In the lab, Y3GaO6 (Cmc21) shows a band gap of 5.49 eV (powder, UV-visible absorption). When rhombohedral Y3GaO6 (R3, #146) is calculated with HSE, the computed E_g is 5.9 eV.